Simulation summary

## AlInSe3 in C2/m
PBEsol results
atomic volume: 24 A^3/atom

## AlBN2 in P-6m2, 4.5 GPa
PBE+D3 results
atomic volume: 11 A^3/atom

## BaSrTi2O6 in P4/mmm
PBEsol results
atomic volume: 12 A^3/atom

## SnGeSi2O8 in Pm, uniaxial [001] strain of +0.8%
rigid-ion Morse (force field) results
atomic volume: 9 A^3/atom

## zinc blende germanium carbide
LDA results
atomic volume: 12 A^3/atom

## AlGaNAs in P3m1, -1% isotropic strain within the (0001) plane
PBEsol results
atomic volume: 16 A^3/atom

## Ga2NP in P3m1
MACE-MPA-0 (machine-learned potential) results
atomic volume: 16 A^3/atom

## Al2AsSb in Cm
PBEsol results
atomic volume: 20 A^3/atom

## Zn3K2N2Te in P6/mmm
PET-MAD-S 1.6 (machine-learned potential) results
atomic volume: 26 A^3/atom

## SnGeSe4 in P-3m1, +2% isotropic strain within the (0001) plane
r2SCAN+D3(BJ) results
atomic volume: 25 A^3/atom

## rock salt hafnium nitride in Fm-3m
PBE results
atomic volume: 12 A^3/atom
observed: volume 11.53 Å³/atom (diffraction)

## GeScInTe4 in I-4m2
PBEsol results
atomic volume: 29 A^3/atom